Calculations on Mg2GeSiN4 (space group P2_1) with DFT (PBEsol) yield a lattice parameter a of 5.390 Å, a b lattice parameter of 5.073 Å and a lattice constant c of 6.550 Å.
Calculations on HfW2MoN4 (space group Pm) with DFT (LDA) yield a D_calc of 14.25 g/cc, an average distance from each atom to its closest neighbor of 2.155 Å, a lattice parameter a of 4.985 Å, a b lattice parameter of 5.660 Å, a lattice constant c of 5.765 Å and a cell angle beta (conventional cell) of 90.06 °.
With SCAN, we obtain for the neutral point defect Na_i in sodium nitrite (NaNO2) (space group Imm2) (32-atom simulation cell) a computed widest DOS gap near the Fermi level EF of 2.259 eV and a computed E_LUMO − E_HOMO of 0.029 eV. Experiment gives undoped NaNO2 (Imm2) an optical gap of 3.14 eV (293.15 K, optical absorption edge).
Calculations on the (100) surface of ZrTiSi2 (space group Pmn21) (7.5 Å film) with DFT (PBEsol) yield a workfunction of 3.79 eV.